Compound & Symmetry & Case & Theory & Remark & Result & observed \\
\hline
monoclinic indium monoselenide & - & atomically thin sheet, 3 layers & HSE06@PBE & - & computed VBM–CBM gap 1.95 eV & InSe (layered, R3m): optical gap = 1.73 eV (few layers, 3 layers, 8 K, photoluminescence) \\
NiPtSi$_2$(110) surface & #99 & 9.2 Å film & DFT (LDA) & - & surface energy 0.98 J/m^2 & - \\
Ti$_3$TaSi$_4$ & #47 & neutral silicon antisite on the tantalum site (SiTa), 32-atom cell, from the pure elements & PET-OMat-S (machine-learned potential) & - & defect formation enthalpy ΔH$_f$ 0.94 eV & - \\
Pt$_2$GeSi & #6 & neutral germanium antisite on the silicon site (GeSi) (site 4 of 4), 32-atom cell, from the pure elements & DFT-r2SCAN & - & defect formation enthalpy ΔH$_f$ 0.45 eV & - \\
In$_5$As$_2$Sb$_3$(100) surface & #119 & 9.2 Å film & DFT (LDA) & - & electron affinity (EA) 4.25 eV & - \\
SnMn$_3$(0001) surface & #194 & 4.2 Å film & DFT-PBEsol & - & net magnetic moment μ 2.18 μB/atom & - \\
ZrNCl & R-3m & sheet, 2 layers & DFT-HSE06 & - & E$_{vac}$ − E$_{VBM}$ 7.25 eV & - \\
cristobalite-type boron phosphate & - & cadmium substituting for boron (CdB), 1 in 5 & DFT-PBE & - & M$_{tot}$ per cell 1 μB; highest spin magnetic moment among all atomic sites 0.051 μB & - \\
Al$_2$GaSb$_3$ & #119 & silicon substituting for antimony (SiSb) (next to 4 Al), 1 in 15 & DFT-r2SCAN & - & ΔE$_{sub}$ 1.30 eV & - \\
AlW2Mo3 & Pm & - & EAM (force field) & - & B$_0$ 216 GPa & - \\
YGdN$_2$(110) surface & #123 & 9.8 Å film & MACE-MPA-0 (machine-learned potential) & - & surface energy 1.04 J/m^2 & - \\
Ti$_2$N$_2$FBr & #25 & atomically thin sheet, 2 layers & LDA+U & - & cleaving energy 0.27 J/m^2 & - \\
tetragonal lanthanum dicarbide(001) surface & #139 & 13.1 Å film & PBE+D3(BJ) & - & work function φ 4.01 eV & - \\
niobium diselenide & #194 & atomically thin sheet, 4 layers & PBE+D3(BJ) & - & cleaving energy 0.58 J/m^2 & - \\
WSnLi$_8$O$_8$ & #2 & - & DFT-PBE & - & avg. distance from Sn to its 4 NNs 2.044 Å & - \\
alpha-Ta2C & P-3m1 & - & DFT-PBEsol & - & D(E) averaged from about 0.4 eV below to about 0.4 eV above E$_F$ 0.289 states/eV per atom & - \\
B-type Sc2O3 & C2/m & F substituting for O (site 2 of 5), 1 in 18 & DFT-r2SCAN & doubtful: it includes the strain energy of another functional's geometry & ΔE$_{sub}$ 0.75 eV & - \\
MgLi$_{11}$ & #187 & neutral magnesium antisite on the lithium site (MgLi) (site 1 of 6), 48-atom cell & DFT-PBEsol & - & mean outward relaxation of the nearest neighbours around the defect -0.003 Å; largest displacement of a host atom 0.017 Å & - \\
BiSbTe$_3$ & #10 & atomically thin sheet, 1 layer & optB88-vdW & - & hole eff. mass (directional harmonic avg.) 0.223 mₑ & - \\
WC-type niobium nitride(11-20) surface & - & 8.8 Å film & DFT-r2SCAN & - & D(E) averaged from about 0.2 eV below to about 0.2 eV above E$_F$ 0.512 states/eV per atom & - \\
SnNiCuAg(110) surface & #216 & 6.7 Å film & MACE-MPA-0 (machine-learned potential) & - & surface energy 0.84 J/m^2 & - \\
chalcopyrite copper aluminum disulfide & #122 & - & PET-OMat-S (machine-learned potential) & - & mean atomic volume 18.7 Å^3/atom & volume = 18.38 Å³/atom (diffraction) \\
ZrCsBr$_3$(10-10) surface & #194 & 13.8 Å film & WC & - & D(E) averaged from about 0.2 eV below to about 0.2 eV above E$_F$ 0.514 states/eV per atom & - \\
Ni$_2$BaAs$_2$(001) surface & #12 & 11.7 Å film & DFT-r2SCAN & - & D(E) averaged from about 0.2 eV below to about 0.2 eV above E$_F$ 0.608 states/eV per atom & - \\
Co$_6$LiP$_4$ & #187 & - & DFT-PBE & - & computed VBM–CBM gap 0.00 eV & - \\
NiFeB$_2$ & - & (010)-oriented slab, about 7 Å thick (on the ordered crystal's own axes), with Mn for the outermost Fe & DFT-PBEsol & - & work function φ 4.72 eV & - \\
CrNbC & #129 & - & SevenNet-l3i5 (machine-learned potential) & - & E$_f$ -0.34 eV per atom & - \\
Ni$_3$CoFe$_4$ & #65 & - & PET-OMat-S (machine-learned potential) & - & E$_f$ -0.03 eV per atom & - \\
Al$_5$P$_2$As$_3$(100) surface & #119 & 4.0 Å film & DFT-r2SCAN & - & surface energy 0.74 J/m^2 & - \\
Sb2Se2Te & R3m & sheet, 3 layers & HSE06@PBE & doubtful & electron affinity (EA) 5.17 eV & - \\
GaInSe$_2$ & #160 & atomically thin sheet, 1 layer & DFT (LDA) & doubtful: it includes the strain energy of another functional's geometry & E$_f$ -0.45 eV per atom & - \\
Sb4S3Te3 & Cm & - & DFT-PBEsol & - & E$_f$ 0.05 eV per atom & - \\